Simulation summary

| Formula | Symmetry | System | Method | Remark | Result | experimental value |
|---|---|---|---|---|---|---|
| Br2 Cd1 I2 Mg1 | Pmm2, orthorhombic | - | LDA | - | theoretical band gap 2.03 eV | - |
| S1 Se1 Ti1 | - | two-dimensional crystal, +1% biaxial strain in its plane | PET-OMat-S (machine-learned potential) | without LO-TO splitting | highest phonon wavenumber at q = 0 (without LO–TO splitting) 350 1/cm | - |
| M'-yttrium tantalate | P2/c, monoclinic | -2.25% biaxial strain in the (001) plane | PBE | - | electron effective mass 1.85 m_0 | - |
| Mo3 Re1 S8 | Imm2, orthorhombic | at 3 GPa | PBE | - | theoretical band gap 0.00 eV | - |
| MgCdZn2S4 | Cm | - | PBEsol | - | ρ 3.840 g/cc; average distance from each atom to its closest neighbor 2.364 Å; lattice parameter a 14.46 Å; lattice constant b 3.914 Å; lattice constant c 6.831 Å; cell angle beta (conventional cell) 117.7 degrees | - |
| cubic aluminum arsenide | - | -4.5% biaxial strain in the (110) plane, other dimensions held | HSE06@PBE | - | theoretical minimum direct band gap 3.264 eV | unstrained AlAs (zincblende, F-43m): smallest direct gap = 3.03 eV (300 K, excitonic gap, photoluminescence) |
| Mn1 O3 Zr1 | R-3, rhombohedral | - | PBE | - | highest spin moment of any atom 4.426 μ_B | - |
| Ge1 O4 Si1 | Cmmm, orthorhombic | +2% uniaxial strain along [100] | GW (G₀W₀@PBE) | - | theoretical minimum direct band gap 4.934 eV | - |
| dicalcium ruthenate | Cmce, orthorhombic | - | SCAN | doubtful: the run may have ended in a false, metastable or unconverged electronic or spin state | DOS within ~0.4 eV of E<sub>F</sub> 0.555 states/eV per atom; highest spin moment of any atom 0.000 μ_B | Ca2RuO4 (S-Pbca (insulating)): ordered moment = 1.3 μB (for Ru, neutron powder diffraction) |
| S1 Se1 Sn1 | P6<sub>3</sub>mc, hexagonal | +1.5% biaxial strain in the (0001) plane | PBE+D3 | - | minimum optical phonon frequency ω<sub>min</sub> at the Γ point (imaginary modes negative) 23.67 1/cm | - |
| O15 Pb5 Ti1 V4 | Cmm2, orthorhombic | - | PBE+U | - | highest spin moment of any atom 1.040 μ_B | - |
| C5 Mo2 Si3 | P3m1, trigonal | - | revTPSS | doubtful: it includes the strain energy of another functional's geometry | formation enthalpy 0.14 eV/atom | - |
| CdI2-type magnesium iodide | - | +1.6% biaxial strain in the (0001) plane | r²SCAN+D3(BJ) | - | minimum optical phonon frequency ω<sub>min</sub> at the Γ point (imaginary modes negative) 65.74 1/cm | - |
| Cd3 Mg1 S6 Zn2 | P3m1, trigonal | -2% biaxial strain in the (0001) plane | HSE06@PBE | - | theoretical band gap 2.38 eV | - |
| Cd3 Se1 Te3 Zn1 | R3m, rhombohedral | at 0.5 GPa | LDA | - | harmonic average of the effective mass of holes over crystal directions 0.152 m_0 | - |
| Ba2 O6 Sn1 Ti1 | P4/mmm, tetragonal | - | PBEsol | - | lattice parameter a 4.067 Å; lattice constant c 8.097 Å; ρ 6.659 g/cc; average distance from each atom to its closest neighbor 2.166 Å; shortest Sn–neighbor distance in the first coordination shell 2.034 Å; longest Sn–neighbour distance in the first coordination sphere 2.102 Å | - |
| Hf1 N2 W1 | P-6, hexagonal | -0.75% biaxial strain in the (0001) plane | PBE | - | lattice parameter a 5.214 Å; lattice constant c 5.878 Å; ρ 14.05 g/cc; average distance from each atom to its closest neighbor 2.093 Å; shortest N–neighbor distance in the first coordination shell 2.008 Å; longest N–neighbour distance in the first coordination sphere 2.217 Å | - |
| Hf1 N2 Nb1 | C2/m, monoclinic | on the lattice of HfZrN2 | r2SCAN | - | theoretical band gap 0.00 eV | - |
| Al2 As1 P1 | P3m1, trigonal | +1.5% biaxial strain in the (0001) plane, other dimensions held | r2SCAN | - | static k value 10.1 | - |
| Cr1 Fe3 O6 | R3, rhombohedral | -1% biaxial strain in the (0001) plane | PBEsol | - | theoretical band gap 0.29 eV | - |
| CsCl-type MgSc | - | +1% uniaxial strain along [110] | r2SCAN | - | ρ 2.457 g/cc; average distance from each atom to its closest neighbor 3.115 Å; shortest Sc–neighbor distance in the first coordination shell 3.115 Å; longest Sc–neighbour distance in the first coordination sphere 3.128 Å; average lateral strain -0.248 % | - |
| ilmenite-type magnesium metagermanate | R-3, rhombohedral | +0.75% uniaxial strain along [11-20] | LDA | - | theoretical band gap 4.14 eV | unstrained MgGeO3 (Pbca): optical gap = 5.68 eV (polycrystal, 295 K, diffuse reflectance) |
| Cd1 Te2 Zn1 | P-4m2, tetragonal | +1.2% biaxial strain in the (110) plane | PBEsol | without LO-TO splitting | highest phonon wavenumber at q = 0 (without LO–TO splitting) 170 1/cm | - |
| SnSi4Ge5 | R3m | -2.25% biaxial strain in the (0001) plane, other dimensions held | PBEsol | - | DOS within ~0.2 eV of E<sub>F</sub> 0.094 states/eV per atom; elastic strain energy 13.78 meV atom⁻¹; average in-plane normal stress (+ tensile, − compressive) -4.401 GPa | - |
| In1 N3 Sc2 | P-3m1, trigonal | - | SevenNet-0 (machine-learned potential) | - | minimum optical phonon frequency ω<sub>min</sub> at the Γ point (imaginary modes negative) 123.5 1/cm | - |
| O4 Pb3 Zn1 | P4mm, tetragonal | -0.5% uniaxial strain along [100] | revPBE+D3(BJ) | - | electron effective mass 0.38 m_0 | - |
| Pb3 Si5 | Pmm2, orthorhombic | -0.5% uniaxial strain along [100] | MACE-MPA-0 (machine-learned potential) | - | atomic volume 27.5 A^3/atom | - |
| HfN | F-43m | - | PBEsol | - | atomic volume 14.4 A^3/atom | HfN (Fm-3m): volume = 11.53 Å³/atom (diffraction) |
| Mo1 S1 Se1 | - | two-dimensional crystal | r2SCAN | doubtful | E<sub>vac</sub> − E<sub>CBM</sub> 4.43 eV | - |
| yttrium orthoaluminate | R3m, rhombohedral | - | MACE-MPA-0+D3(BJ) (machine-learned potential) | - | minimum optical phonon frequency ω<sub>min</sub> at the Γ point (imaginary modes negative) -70.59 1/cm | - |
| B5 Co5 Mn2 Ta3 | Pmmn, orthorhombic | - | PBE | - | lattice parameter a 3.242 Å; lattice constant b 16.48 Å; lattice constant c 5.724 Å | - |
| Sc2Hf3C4P | R3m | - | PBEsol | - | DOS within ~0.2 eV of E<sub>F</sub> 0.262 states/eV per atom | - |